Formula  Symmetry  System  observed  Theory  Calculated smallest direct gap [eV]
MgCdHgS₃  No. 8  -  -  rev-vdW-DF2  1.025
half-Heusler lithium zinc arsenide  No. 216  -  band gap = 1.51 eV  PBEsol0  1.991
ZnCd₃Se₂Te₂  No. 35  -  -  LAK  1.237
MgSc₂SiO₆  No. 146  -  -  evGW0@r²SCAN  7.924
InAl₂N₃  No. 36  -  -  GW (G0W0 from r²SCAN)  3.717
RbAsS₂  No. 9  +2% biaxial strain in the (010) plane, other dimensions held  -  M06-SX  3.109
4H-SiC  P63mc  -  SiC (3C, F-43m): smallest direct gap = 6.0 eV (298 K)  GW (G0W0 from HSE06)  4.773
Cu₂InScO₄  No. 12  on the lattice of Cu2InAlO4  -  HSE  3.138
B₆P₂AsSb₃  No. 156  -  -  r²SCAN0  2.279
zinc blende cadmium selenide  -  +3% uniaxial strain along [111], other dimensions held  unstrained CdSe (zincblende, F-43m): band gap = 1.7 eV (300 K)  PBEsol+SOC  0.192
tetragonal BaO2  I4/mmm  -1% uniaxial strain along [100]  -  WC  2.103
MgSc₂GeO₆  No. 164  +1.6% biaxial strain in the (0001) plane  -  M05-2X  3.527
GaAlN₂  No. 129  +1.6% biaxial strain in the (001) plane, other dimensions held  -  DFT-LDA  1.784
Ba2ReH7  Cm  -  -  HSE  2.611
SrAl2O4  Pnma  -  SrAl2O4 (P21): optical gap = 6.5 eV (onset of fundamental absorption in VUV spectra)  HSE  6.249
MgZnS₂  No. 156  +2.4% biaxial strain in the (0001) plane  -  DD-RSH-CAM  4.122